Calculations on BaMgZn$_{2}$ [Amm2, No. 38] with PBEsol (remark: without LO-TO splitting) yield a maximum zone-center phonon frequency (no LO-TO splitting) of 203 1/cm.

With HSE06, we obtain for Ga$_{4}$PN$_{3}$ [R3m, No. 160] an electronic density of states near the Fermi level (within about 0.2 eV) of 0.039 states/eV per atom.

With GFN1-xTB (tight binding), we obtain for Pb$_{4}$SSe$_{2}$Te [P4/mmm, No. 123] a volume per atom of 26.4 Å^3/atom.

With r2SCAN, we obtain for Mn$_{2}$CoGa [F$\bar{4}$3m, No. 216] (+1.6% biaxial strain in the (111) plane) an electronic density of states near the Fermi level (within about 0.2 eV) of 0.339 states/eV per atom, an average v$_{F}$ of 5.261 10⁵ m/s, an electron spin polarization in an energy window around E$_{F}$ of 28.00 %, a largest local spin magnetic moment μ$_{spin}$ of 3.691 Bohr magnetons, a strain energy of 6.713 meV per atom and an average in-plane stress (tensile positive) of 5.135 GPa.

With r2SCAN+SOC, we obtain for rubidium cadmium trichloride [P6$_{3}$/mmc, No. 194] a calculated min. direct gap of 4.212 eV.

Calculations on TiNbMoSi [P4mm, No. 99] (on the lattice of TiNbMoGa) with AM05 yield an electronic density of states near the Fermi level (within about 0.2 eV) of 0.725 states/eV per atom and an average v$_{F}$ of 3.236 10⁵ m/s.

With HSE06, we obtain for c-Zr3N4 [I-43d] (-1% biaxial strain in the (001) plane) a calculated E$_{gap}$ of 1.51 eV. As measured, unstrained Zr3N4 (cubic (c-Zr3N4), I-43d) has a band gap of 1.6 eV.

Calculations on CdZn$_{3}$STe$_{3}$ [R3m, No. 160] with B1WC yield a volume per atom of 26.9 Å^3/atom.

With r2SCAN, we obtain for lanthanum mononitride [Fddd, No. 70] (on the lattice of LaO) an electronic density of states near the Fermi level (within about 0.4 eV) of 0.299 states/eV per atom.

With HSE06, we obtain for Y$_{2}$CdCu [P4/mmm, No. 123] an E$_{f}$ of -0.28 eV/atom.

With r2SCAN, we obtain for HfSnSi$_{2}$O$_{8}$ [I$\bar{4}$m2, No. 119] an E$_{f}$ of -2.88 eV/atom.

With PBEsol, we obtain for ScCu2GaO4 [P-3m1] (at 8 GPa) a calculated E$_{gap}$ of 1.28 eV.

With PBEsol, we obtain for Ni$_{2}$Co$_{3}$Pd [P$\bar{6}$m2, No. 187] (-1.5% biaxial strain in the (11-20) plane, other dimensions held) an electronic density of states near the Fermi level (within about 0.2 eV) of 1.006 states/eV per atom, an electron spin polarization in an energy window around E$_{F}$ of -68.29 %, a largest local spin magnetic moment μ$_{spin}$ of 1.785 Bohr magnetons, a strain energy of 8.745 meV per atom and an average in-plane stress (tensile positive) of -8.638 GPa.

Calculations on Ag$_{3}$In [I4/mmm, No. 139] with PET-OMat-S (machine-learned potential) yield a volume per atom of 19.0 Å^3/atom. In the lab, Ag3In (Pm-3m) shows a volume of 17.79 Å³/atom (diffraction).

With AFQMC, we obtain for BeCdGeO$_{4}$ [I$\bar{4}$, No. 82] a cohesive energy (E$_{coh}$) of 4.878 eV/atom.

Calculations on CMo$_{2}$ [P$\bar{3}$m1, No. 164] (-1.5% biaxial strain in the (10-10) plane) with r2SCAN yield a lattice constant c of 4.578 Å, a D$_{calc}$ of 9.217 g cm⁻³, an average nearest-neighbour interatomic distance of 2.095 Å, a minimum first-shell coordination distance d$_{min}$ of Mo of 2.095 Å, a first-shell Mo bond distance (max.) of 2.116 Å and a strain perpendicular to the (10$\bar{1}$0) plane of 1.095 %. As measured, unstrained CMo2 (CMo2 type, hexagonal, P-3m1) has a density of 9.06 g/cm³ (x-ray). As measured, unstrained CMo2 (CMo2 type, pseudohexagonal, P-3m1) has a = 3.002, c = 4.729 Å.